Simulation summary

At the r2SCAN level, strontium hexafluorogermanate (space group R-3m, No. 166) shows a theoretical band gap of 6.67 eV.
At the LDA level, CaPb3 (space group Pm-3m, No. 221) shows a volume per atom of 27.8 Å³/atom. As measured, CaPb3 (Pm-3m) has a volume of 29.25 Å³/atom (diffraction).